How well do first-principles methods describe tetragonal InTe (I4/mcm)?

Lattice constant a: calculated: r²SCAN 8.601 Å; HSE06 8.575 Å; PBE 8.629 Å | measured: 8.437 Å (TlSe type, tetragonal)
Debye temperature: calculated: PBEsol 168.8 K; r²SCAN+rVV10 164 K | measured: 169 K (single crystal, calorimetric, T^3 term of the specific heat)
Lattice constant c: calculated: HSE06 7.19 Å; PBE 7.229 Å; r²SCAN 7.208 Å | measured: 7.2 Å (tetragonal)